DFT results

Crystal, Symmetry, System, Functional, Remark, Result, measured
Ga5P2As3, Imm2, -, LDA, -, hole eff. mass (directional harmonic avg.) 0.110 m₀, -
TiReFeCo(110), #99, film 8.3 angstroms in thickness, LDA, -, ⟨dNN⟩ 2.325 Å; z_max − z_min of the slab's atomic positions 6.651 Å; minimum distance between any two atoms 2.296 Å, -
Si2GeC, P-4m2, -, PBEsol, -, mean density of states in a window of roughly ±0.4 eV centred on EF 0.197 states/eV per atom, -
YSc4N5, #139, -, PET-OMAD-S (machine-learned potential), without LO-TO splitting, maximum zone-center phonon frequency (no LO-TO splitting) 648 cm-1, -
hexagonal diamond Si, P63/mmc, "(10-10) surface, 13.3 Å film, hydrogen-capped", PBE, -, surface formation energy with respect to the bulk and H2 molecules 0.112 J/m², -
SnBi, I-4m2, -, PBE, -, V/N 31.7 A^3/atom, -
Y4S5O, #18, -, MACE-MPA-0 (machine-learned potential), -, enthalpy of formation -2.28 eV atom⁻¹, -
AlN, F-43m, -, PBEsol, -, bulk modulus 202 GPa, "AlN (wurtzite, P63mc): bulk modulus = 210 GPa (derived from measured elastic constants)"
Cd5S4Se(100), #44, film 6.2 angstroms in thickness, PBEsol, -, conduction band minimum below the vacuum level 4.12 eV, -
ZrTiO4 (zirconium titanate), #31, "(100) slab, film 5.8 angstroms in thickness", PBEsol, -, IP 7.55 eV, -
phenacite-type germanium(IV) nitride(0001), -, film 7.7 angstroms in thickness, PBE, doubtful: it includes the strain energy of another functional's geometry, surface energy σ 1.97 J/m², -
alpha-titanium(0001), -, film 6.9 angstroms in thickness, PBEsol, -, work function Φ 4.55 eV, work function = 4.45 eV ((0001) face)
PtSeTe, Cm, "(010) surface, 5.9 Å film", r2SCAN, -, work function Φ 5.24 eV, -
Mg5Zn3, #38, -, r2SCAN, -, V/N 18.5 A^3/atom, -
2H-MoTe2, P63/mmc, "sheet, 4 layers", rev-vdW-DF2, -, conduction band minimum below the vacuum level 4.18 eV, "MoTe2 (P63/mmc): electron affinity = 4.14 eV (film, 5.6 nm, UPS valence edge combined with the Tauc gap)"
HfTiSi2(010), #11, film 9.2 angstroms in thickness, LDA, doubtful: it includes the strain energy of another functional's geometry, surface energy σ 2.23 J/m², -
LaIn3(111), #221, film 5.5 angstroms in thickness, PBE, -, mean density of states in a window of roughly ±0.2 eV centred on EF 0.549 states/eV per atom, -
ScGaO3(11-20), #148, film 7.8 angstroms in thickness, PBE, -, conduction band minimum below the vacuum level 3.53 eV, -
CdZn2S3, P3m1, "Ga substituting for Cd (site 2 of 2), 1 in 6", LDA, -, calculated largest spacing between adjacent energy levels near the Fermi level 0.965 eV; calculated energy gap between occupied and unoccupied states 0.000 eV, -
Li4Ag2InBi, R3m, "(11-20) surface, 11.6 Å film", PBEsol, -, surface energy σ 0.69 J/m², -
TaWN2(11-20), #187, film 5.8 angstroms in thickness, PBE, -, surface energy σ 2.16 J/m², -
Si8C7Ge, Pm, "In substituting for Si (site 1 of 8), 1 in 16", rVV10, doubtful: it includes the strain energy of another functional's geometry, ΔE_sub 0.85 eV, -
NaGa4, #139, "W incorporated on the Na sublattice (WNa), sublattice concentration 1/5", PW91, doubtful: it includes the strain energy of another functional's geometry, ΔE_sub 3.17 eV, -
CdHgBe3Se5, #44, -, PBE, -, a-axis length 3.873 Å; lattice parameter b 3.874 Å; c-axis lattice parameter 29.09 Å, -